First-principles data

| Compound | Space group | Case | Functional | Atomic volume [Å³ per atom] | measured |
|---|---|---|---|---|---|
| SnZn2GeN4 | Pc, no. 7 | - | GGA-PBE | 13 | - |
| CsCl-type HgLi | Pm-3m, no. 221 | -1.5% uniaxial strain along [110] | PET-OMat-S (machine-learned potential) | 18 | unstrained HgLi (Pm-3m): volume 17.76 Å³/atom (diffraction) |
| GaIn2SeS3 | P3m1, no. 156 | - | PBE+D3 | 25 | - |
| In3As2Sb | Imm2 | - | PET-OMat-S (machine-learned potential) | 32 | - |
| AlGaN2 | P3m1, no. 156 | - | GGA-PBE | 11 | - |
| CdLi3 | Fm-3m, no. 225 | - | revPBE | 18 | - |
| Co3Sn2S2 | R-3m | -1% biaxial strain in the (11-20) plane | GGA-PBEsol | 15 | unstrained Co3Sn2S2 (R-3m): volume 15.54 Å³/atom (diffraction) |
| NbZr2Sr3O9 | P-3m1, no. 164 | +2.25% uniaxial strain along [11-20] | GGA-PBE | 14 | - |
| AlGa2BSb4 | Cm, no. 8 | - | DFT-LDA | 25 | - |
| Rh | Fm-3m | - | PW91 | 14 | volume 13.75 Å³/atom (diffraction) |
| TiZrSr2O6 | Pmm2, no. 25 | - | SevenNet-l3i5 (machine-learned potential) | 14 | - |
| FeTiLa2O6 | P4/mmm, no. 123 | - | MACE-MPA-0 (machine-learned potential) | 12 | - |
| strontium subnitride (Sr2N) | R-3m, no. 166 | - | PET-MAD-S 1.6 (machine-learned potential) | 29 | - |
| GaIn | Aem2, no. 39 | -1.2% uniaxial strain along [001] | GGA-PBE | 25 | - |
| CuAgCl2 | P3m1, no. 156 | - | PET-OMAD-S (machine-learned potential) | 21 | - |
| Sn3GeSi3 | Cm, no. 8 | - | PET-OMAD-S (machine-learned potential) | 26 | - |